Computed values

When α-Ge is calculated with optB88-vdW (remark: the same as without the splitting, since it has no polar mode), the ω_max(Γ) with LO-TO splitting is 272 1/cm. Measurements on it find a zone-centre LO phonon of 301 cm⁻¹ (diamond, 298 K).

We ran PBEsol on orthorhombic ZnSiN2 [Pna21] and found that its lattice parameter along the a axis is 5.237 Å, its lattice constant b is 6.235 Å and its length of lattice vector c is 5.024 Å. Experimentally, it has a = 5.246, b = 6.28, c = 5.022 Å (powder XRD, on the paper's own axes).

We ran LDA on jalpaite (CuAg3S2) and found that its formation energy from the elements is -0.03 eV/atom.

When hexagonal P4O10 [R3c] is calculated with rev-vdW-DF2, the lattice parameter along the a axis is 10.113 Å and the length of lattice vector c is 13.562 Å. Measurements on P4O10 (R3c) find a = 10.229, c = 13.526 Å (diffraction).